DFT results

Task: estimate the HSE06 result for monoclinic potassium sodium copper phosphide K$_3$NaCu$_2$P$_2$ [Pm, no. 6].
Answer: computed widest gap in the density of states around E$_F$ 1.688 eV and computed ε(lowest unoccupied) − ε(highest occupied) 1.688 eV

Q: What does LDA give for orthorhombic cadmium metastannate (CdSnO$_3$) [Pnma, no. 62]?
A: The computed widest gap in the density of states around E$_F$ is 0.757 eV and the computed ε(lowest unoccupied) − ε(highest occupied) is 0.757 eV.
In experiments on it, the band gap is 3.0 eV (powder).